formula	space group	case	measured	functional	volume [Å³ per atom]
Na2ScBiSb	P4/nmm, No. 129	at a pressure of 2 GPa	-	PET-OMAD-S (machine-learned potential)	27.8
WCr3O8	Cmmm, No. 65	-1.6% isotropic strain within the (001) plane	-	MACE-MPA-0 (machine-learned potential)	10.5
TiCu	R-3m	-	TiCu (P4/mmm): volume = 14.08 Å³/atom (diffraction)	DFT-PBE	14.6
TiPtSi	F-43m, No. 216	-	-	PW91	17.1
hcp Ru	-	at a pressure of 16 GPa	Ru (P63/mmc) at ambient pressure: volume = 13.57 Å³/atom (diffraction)	DFT-PBE	13.1
In2SeS	P-6m2, No. 187	-	-	PBE+D3	28.6
SrPd5	P6/mmm	-	volume = 18.66 Å³/atom (diffraction)	PET-OMAD-S (machine-learned potential)	18.1
ZnHgSeTe	R3m	-	-	PET-OMat-S (machine-learned potential)	30.1